First-principles data

Calculations on Pb4Ga4GeS12 [P-421c] (on the r2SCAN structure) with G0W0 from r²SCAN, plus r²SCAN's shift by spin-orbit coupling yield a calculated E_gap of 3.15 eV. Measurements on Pb4Ga4GeS12 (P-421c) find a band gap of 2.35 eV (optical spectrum).
With G0W0 from r²SCAN, we obtain for triclinic niobium(V) bromide [P-1] (cell and ions relaxed in r2SCAN+rVV10) a calculated E_gap of 2.97 eV. In experiments on NbBr5 (phase not stated), the band gap is 2.0 eV.
Calculations on lithium strontium hexafluoroaluminate (LiSAF) with HSE06+D3 yield a calculated E_gap of 9.86 eV. Experiment gives it an optical gap of 10.4 eV (optical absorption edge).
With B3LYP, we obtain for Ca3Fe2Si3O12 [Ia-3d] a calculated E_gap of 3.85 eV.
With RPBE, we obtain for α-dirhodium trioxide a calculated E_gap of 0.54 eV. When it is measured, the band gap is 1.4 eV (I).
With LC-ωPBE, we obtain for BiPS4 [Ibca] (on the r2SCAN+rVV10 structure) a calculated E_gap of 6.76 eV.
With mTASK, we obtain for ε-tellurium(IV) iodide (cell and ions relaxed in r2SCAN+rVV10) a calculated E_gap of 2.28 eV.
With DFT (PBE), we obtain for 2H-stannic sulfide [P-3m1] a calculated E_gap of 1.53 eV. Measurements on it find a band gap of 2.31 eV.
With DD-r²SCANH with spin-orbit coupling, we obtain for Tl6SI4 [P4/mnc] (on the r2SCAN+rVV10 structure) a calculated E_gap of 2.18 eV. Experiment gives Tl6SI4 (P4/mnc) a band gap of 2.04 eV (direct).
Calculations on monoclinic Ca5(BO3)3F [Cm] (at the r2SCAN geometry) with r²SCANh yield a calculated E_gap of 5.77 eV.
With r²SCANh, we obtain for hexagonal lanthanum tribromide a calculated E_gap of 4.56 eV. In experiments on it, the band gap is 5.3 eV.
With HISS, we obtain for zinc-blende gallium monoarsenide (at the r2SCAN geometry) a calculated E_gap of 1.73 eV. In experiments on it, the band gap is 1.4 eV (300 K).
Calculations on trigonal CsTa3O6(SeO3)2 [P-3m1] (at the r2SCAN geometry) with evGW0 yield a calculated E_gap of 5.01 eV.
With PBE0, we obtain for monoclinic Cs2Hg3I8 [Cm] (remark: it relaxed far from the starting structure) a calculated E_gap of 3.52 eV.
With r²SCAN, corrected for spin-orbit coupling, we obtain for rhombohedral antimony(III) iodide a calculated E_gap of 1.94 eV. In experiments on it, the band gap is 2.3 eV.
Calculations on monoclinic Ga4SnSe7 [Pc] (cell and ions relaxed in r2SCAN+rVV10) with r²SCAN0 yield a calculated E_gap of 3.52 eV. Experimentally, Ga4SnSe7 (Pc) has a band gap of 2.55 eV.
Calculations on orthorhombic CsTmCdTe3 [Cmcm] with HSEsol (remark: 4f levels left out) yield a calculated E_gap of 2.12 eV. In the lab, CsTmCdTe3 (Cmcm) shows a band gap of 2.01 eV (orthorhombic).
Calculations on olivine lithium ferrophosphate (structure optimized with r2SCAN+U) with r²SCANh yield a calculated E_gap of 3.02 eV.
With r²SCAN+rVV10, corrected for spin-orbit coupling, we obtain for B3 beryllium telluride a calculated E_gap of 2.00 eV. Measurements on it find a band gap of 2.8 eV (indirect).
Calculations on CdI2-type manganese diiodide with HSE06 hybrid DFT yield a calculated E_gap of 3.74 eV. In the lab, MnI2 (P-3m1) shows a band gap of 4.4 eV (film, 1 layer, scanning tunnelling microscopy and spectroscopy).
Calculations on monoclinic KInS2 [C2/c] (cell and ions relaxed in r2SCAN+rVV10) with PBEsol-1/2 yield a calculated E_gap of 3.39 eV.
With HSE06+D3, we obtain for CaCl2-type calcium dibromide a calculated E_gap of 5.87 eV.
Calculations on monoclinic GdCd4O(BO3)3 [Cm] with optB86b-vdW yield a calculated E_gap of 2.04 eV.
Calculations on monoclinic Li2In2SiSe6 [Cc] (cell and ions relaxed in r2SCAN+rVV10) with QSGW with the vertex yield a calculated E_gap of 3.23 eV. As measured, it has a band gap of 2.54 eV (powder).
With vdW-DF3-opt2, we obtain for wurtzite-stannite CZSiS a calculated E_gap of 1.29 eV. In experiments on it, the band gap is 3.04 eV (orthorhombic, wurtzite-derived).
With MS2, we obtain for chalcopyrite TlCuSe2 a calculated E_gap of 0.00 eV.
Calculations on antifluorite K2O [Fm-3m] with HSE06+D3 yield a calculated E_gap of 3.40 eV.
Calculations on Ba3P3O10Cl [Pca21] (on the r2SCAN structure) with DD-RSH-CAM with spin-orbit coupling yield a calculated E_gap of 9.39 eV.
Calculations on monoclinic WO3 [P21/c] with r²SCANh yield a calculated E_gap of 2.82 eV. When it is measured, the band gap is 2.8 eV (monoclinic).
Calculations on monoclinic CsInTe2 [C2/c] (cell and ions relaxed in r2SCAN+rVV10) with mTASK yield a calculated E_gap of 2.98 eV. In experiments on CsInTe2 (I4/mcm), the band gap is 2.16 eV.
With HSE06 hybrid DFT, we obtain for orthorhombic Cu3SbSe3 [Pnma] (at the r2SCAN geometry) a calculated E_gap of 1.32 eV. In experiments on it, the optical gap is 0.95 eV (roughly, from a Tauc plot for an indirect gap, at room temperature, by optical absorption, on a powder).
Calculations on orthorhombic dicalcium germanide with HSEsol yield a calculated E_gap of 0.71 eV.